DFT results

formula & symmetry & system & theory & remark & result & experiment \\
\hline
C$_{10}$H$_6$Tl$_2$F$_4$N$_4$ & C2/m & - & rVV10 & - & V/N 12.4 A^3/atom & - \\
GeSe$_2$ & P2$_1$/c & - & HSE06+D3 & - & V/N 29.5 A^3/atom & - \\
Ti2PdNi3Al2 & P3m1 & +2% uniaxial strain along [1-100] & HSE06 hybrid DFT & - & density of states within about 0.2 eV of the Fermi energy 0.497 states/eV per atom & - \\
Ti$_3$SiB & Cmcm & - & PET-OMAD-S (machine-learned potential) & - & V/N 13.9 A^3/atom & - \\
VCuO2 & P63/mmc & on the lattice of ScCuO2 & TM & - & highest spin magnetic moment among all atomic sites 1.831 μ_B & - \\
MnFe$_4$Pt$_4$Ni & P4mm & - & r2SCAN meta-GGA & - & net magnetic moment μ 1.81 μ_B/atom & - \\
LaReIn$_5$ & P4/mmm & - & GGA-PBEsol & - & density of states within about 0.2 eV of the Fermi energy 0.531 states/eV per atom & - \\
Y$_6$ScGaN$_8$ & P2/m & - & SOGGA11-X & - & energy at which optical absorption first reaches 10 per micrometre 3.700 eV; R(589 nm) 19.98 %; RI at 589 nm 2.617; extinction coefficient at 589 nm 0.000; RI at 193 nm 2.548; extinction coefficient at 193 nm 1.172 & - \\
LiBi$_4$Sb$_3$O$_{14}$ & C2/c & - & GGA-PBEsol & - & formation energy -1.48 eV per atom & - \\
Ba$_3$SnS$_4$ & Pmm2 & - & HSE06 hybrid DFT & - & calculated lowest direct bandgap 1.372 eV & - \\
SrNi$_2$Si$_2$ & I4/mmm & - & HSE06 hybrid DFT & - & calculated electronic band gap 0.00 eV & - \\
SrPbW$_2$S$_8$ & I$\bar{4}$ & - & HSE06 hybrid DFT & - & formation energy -0.68 eV per atom & - \\
WMo$_3$SSe$_7$ & Pm & - & DFT-LDA & doubtful: it includes the strain energy of another functional's geometry & formation energy -0.70 eV per atom & - \\
HfPt$_2$Ni & I4/mmm & - & PBEsol+DMFT & - & largest long-lived d-shell local moment in the paramagnetic state 0.196 μ_B; maximum instantaneous local moment of a d shell 1.018 μ_B; mass enhancement m*/m 1.359 & - \\
Fe$_7$InN$_2$ & P4/mmm & - & SOGGA & - & density of states within about 0.2 eV of the Fermi energy 0.950 states/eV per atom; spin polarization P close to the Fermi level -43.80 %; highest spin magnetic moment among all atomic sites 2.824 μ_B & - \\
AuZn$_2$Sn & P4/mmm & - & GGA-PBEsol & - & formation energy -0.01 eV per atom & - \\
Ga$_4$AlInN$_6$ & Cmmm & [001] axis strained uniaxially by +0.8% & HSE06 hybrid DFT & without LO-TO splitting & highest-frequency Γ mode without LO–TO splitting 706 cm⁻¹ & - \\
Ba$_2$TiPbO$_6$ & P4/mmm & - & GGA-PBEsol & without LO-TO splitting & highest-frequency Γ mode without LO–TO splitting 696 cm⁻¹ & - \\
Mg$_5$CrNi$_2$O$_8$ & P4/mmm & - & MACE-MPA-0 (machine-learned potential) & - & V/N 9.7 A^3/atom & - \\
NaYO$_2$ & R$\bar{3}$m & - & HSE06 hybrid DFT & - & calculated lowest direct bandgap 6.001 eV & - \\
Sc$_4$SiGeTe$_2$ & P2/m & - & MACE-MPA-0 (machine-learned potential) & - & G$_{VRH}$ 45.25 GPa; aggregate Young's modulus Y (VRH) 111.0 GPa; ν$_H$ 0.227; polycrystalline longitudinal sound velocity 5.176 km s⁻¹; v$_t$ (polycrystal) 3.076 km s⁻¹; Debye temperature Θ$_D$ from the average sound velocity 355.3 K & - \\
MnCo$_3$ & P6$_3$/mmc & +2% biaxial strain parallel to (0001), zero out-of-plane strain & MACE-MPA-0 (machine-learned potential) & - & strain energy per atom 8.141 meV per atom; mean in-plane normal stress in the tension-positive convention 5.645 GPa & - \\
hexachlorobenzene (C$_6$Cl$_6$) & - & - & r2SCAN+D3(BJ) & - & V/N 18.6 A^3/atom & - \\
C$_{14}$H$_{12}$Br$_4$ & P$\bar{1}$ & - & r2SCAN+D3(BJ) & - & V/N 12.2 A^3/atom & volume = 12.28 Å³/atom (100 K, diffraction) \\